Computed values

Compound, experimental value, Theory, Maximum local magnetic moment [Bohr magnetons], Saturation magnetisation μ_0M_s [T], Modulus of the electron spin polarization P(EF) [%], Energy gain of the FM state over the most stable alternative spin configuration [meV per magnetic atom]
MAB phase manganese aluminum boride, "ordered moment = 0.71 μB (for Mn, at 1.6 K, by neutron diffraction)", r²SCAN, 2.42, 0.00, 0.00, -130